DFT results

Nb2MoNi (P4/mmm)
functional: vdW-DF-C09
density of states within about 0.2 eV of the Fermi level: 1.004 states/eV per atom
mean Fermi velocity: 3.125 10⁵ m/s

Ta2WSe2Te4 (P3m1), neutral tantalum vacancy defect (site 2 of 2), 36-atom supercell, elemental reference states
functional: rVV10
formation energy: 1.29 eV

TaV2Ge6 (C222), (001) surface, 19.8 Å film
functional: r²SCAN
mean distance to the nearest neighbour: 2.582 Å
distance between the film's outermost nuclei: 18.11 Å
shortest distance between two atoms: 2.514 Å

SrGeF (R-3m)
functional: PET-MAD-S 1.6 (machine-learned potential)
remark: without LO-TO splitting
highest zone-center phonon: 285 cm-1

Cs3GaAs2 (C2/c)
functional: r²SCAN
formation energy: -0.59 eV/atom

MgHg2Te3(010) (Cc), 13.7 Å thick film
functional: PBEsol+D3(BJ)
ionization potential: 5.13 eV

Y2Rh2Zn (C2/c), (100) surface, 14.3 Å film
functional: HSE12s
remark: doubtful: it includes the strain energy of another functional's geometry
surface energy: 1.32 J/m2

Fe2Sc4Si3Ge (Cm)
functional: r²SCAN
mean distance from Si to its 10 nearest neighbours: 2.654 Å
mean distance from Ge to its 10 nearest neighbours: 2.679 Å

lanthanum scandium oxide (LaScO3) (P2_1/m)
functional: PBEsol
volume: 15.6 Å³/atom
expt.: LaScO3 (Pnma): volume = 13.31 Å³/atom (diffraction)

SrCaPd4Sn2 (P-6m2), antimony substitutional on tin, 1 in every 8 substituted
functional: PBEsol
remark: doubtful: the cell isn't fully relaxed
substitution energy: -0.10 eV

Ag2Ga2S3Te (C2), Br substituting for S (site 1 of 2), 1 in 12
functional: HSE06
theoretical widest gap near the Fermi level: 1.568 eV
theoretical gap between filled and empty levels: 0.000 eV

In3GaAl4N2P6 (Cm)
functional: r²SCAN
density: 3.842 g/cm³
mean distance to the nearest neighbour: 2.277 Å
lattice constant a: 26.06 Å
lattice constant b: 3.816 Å
lattice constant c: 6.612 Å
β of the conventional cell: 104.7 °

HgZn2SSe2 (P3m1), lithium substitutional on mercury, 1 in every 4 substituted
functional: AM05
remark: doubtful: it includes the strain energy of another functional's geometry
substitution energy: -1.36 eV

La4YSe5(001) (I4/m), 9.0 Å thick film
functional: PBEsol
surface energy: 0.55 J/m2

Nb12Ga6B5C (P-31m)
functional: BEEF-vdW
volume: 15.2 Å³/atom

Nb2W2Mo (Fmm2), (010) surface, 4.5 Å film
functional: LDA
density of states within about 0.2 eV of the Fermi level: 1.139 states/eV per atom

GaAlTe3(010) (Cc), 18.9 Å thick film
functional: PBEsol
electron affinity: 4.28 eV

Cd4Hg2S3Te3 (Cm)
functional: PET-OMAD-S (machine-learned potential)
volume: 29.3 Å³/atom

ordered LiBr0.5I0.5 (Cm), selenium substitutional on bromine (site 1 of 2), 1 in every 12 substituted
functional: MACE-MPA-0 (machine-learned potential)
substitution energy: 2.12 eV

Ca3MgO4 (P4/mmm), nitrogen substitutional on oxygen (next to 6 Ca), 1 in every 16 substituted
functional: LDA
net spin moment of the cell: 0.998 μB
largest spin moment on one atom: 0.481 μB

ThP2S6 (P4_2/m), neutral phosphorus vacancy defect, 36 atoms per supercell
functional: HSE06
theoretical widest gap near the Fermi level: 1.782 eV
theoretical gap between filled and empty levels: 1.782 eV
net spin moment of the cell: 1 μB
largest spin moment on one atom: 0.247 μB

PbO2 (Pnma), H substituting for O (4-fold site), 1 in 16
functional: HSE06
density of states within about 0.4 eV of the Fermi level: 0.058 states/eV per atom

NaLi4NBr2 (R-3m), (11-20) surface, 7.6 Å film
functional: r²SCAN
theoretical band gap: 1.69 eV

CaHgO2(11-20) (P6_3/mmc), 7.1 Å thick film
functional: HSE06
theoretical smallest direct gap: 3.805 eV

TiCl3 (C2/c), sheet, 2 layers
functional: r2SCAN+D3(BJ)
magnetic moment: 0.25 μB/atom

In2AlPSb2 (Pm)
functional: r²SCAN
volume: 29.8 Å³/atom

GdIrIn (P31m), Co substituting for Ir (next to 6 Gd and 3 In), 1 in 9
functional: PET-OMat-S (machine-learned potential)
substitution energy: 1.40 eV

Pb6Sn2S7Se (Pmmm), indium substitutional on tin, 1 in every 4 substituted
functional: r²SCAN
lattice constant a: 4.207 Å
lattice constant b: 8.423 Å
lattice constant c: 11.93 Å
mean distance from the doped site to its 6 nearest neighbours: 2.908 Å
change in volume per atom: -0.251 %

V4FeGe3 (I4/mcm)
functional: r2SCAN+rVV10
theoretical band gap: 0.00 eV

AgRu(11-20) (R-3m), 9.5 Å thick film
functional: PBEsol
density of states within about 0.2 eV of the Fermi level: 1.401 states/eV per atom

CoPtSe4 (P2/m), sheet, 1 layer
functional: optPBE-vdW
work function: 5.69 eV

Sc2Fe3Si (P6_3/mmc), germanium substitutional on silicon, 1 in every 6 substituted
functional: r²SCAN
lattice constant a: 5.008 Å
lattice constant c: 8.091 Å
mean distance from the doped site to its 6 nearest neighbours: 2.539 Å
change in volume per atom: 0.636 %